{"compound": "orthorhombic ordered AlP0.5As0.5", "space_group": "No. 31", "system": "+1.6% biaxial strain in the (001) plane, other dimensions held", "method": "GW (G0W0@PBE)", "calculated energy band gap [eV]": 2.38}
{"compound": "orthorhombic In2GaAsSb2", "space_group": "No. 44", "system": "+1.5% uniaxial strain along [010]", "method": "GGA-PBE", "lattice parameter a [Å]": 4.481, "b-axis lattice constant [Å]": 13.70, "unit-cell parameter c [Å]": 6.285, "density [g cm⁻³]": 5.319, "mean nearest-neighbour distance [Å]": 2.666, "min. Sb–1NN distance [Å]": 2.700}
{"compound": "orthorhombic GaAl2NSb2", "space_group": "No. 44", "method": "GGA-PBE", "density [g cm⁻³]": 4.724, "mean nearest-neighbour distance [Å]": 2.198, "lattice parameter a [Å]": 4.014, "b-axis lattice constant [Å]": 12.09, "unit-cell parameter c [Å]": 5.522, "mean Sb-site bond distance (CN = 4) [Å]": 2.681}
{"compound": "trigonal Cu2ZnSiO4", "space_group": "No. 164", "method": "r²SCAN", "average DOS within approximately ±0.2 eV of the Fermi level [states/eV per atom]": 0.251, "spin polarisation near the Fermi level [%]": -57.61, "highest spin moment of any atom [Bohr magnetons]": 0.134}
{"compound": "MgZn3S4", "space_group": "P3m1", "system": "+2% biaxial strain in the (0001) plane", "method": "PBEsol+D3(BJ)", "calculated energy band gap [eV]": 2.15, "observed": "Zn0.75Mg0.25S (alloy, P63mc): band gap 3.95 eV (film, 300 K, optical transmission)"}
{"compound": "trigonal Bi3Te2Se", "space_group": "No. 156", "method": "GFN1-xTB (tight binding)", "bulk modulus B [GPa]": 63}
{"compound": "InSnO3Br", "space_group": "Pmmm", "system": "+0.8% biaxial strain in the (001) plane", "method": "GGA-PBEsol", "lattice parameter a [Å]": 3.625, "b-axis lattice constant [Å]": 4.033, "unit-cell parameter c [Å]": 6.579, "density [g cm⁻³]": 6.239, "mean nearest-neighbour distance [Å]": 2.124, "min. In–1NN distance [Å]": 2.000}
{"compound": "rhombohedral Pb2CGe", "space_group": "No. 160", "method": "GGA-PBE", "average volume per atom [Å³/atom]": 26.2}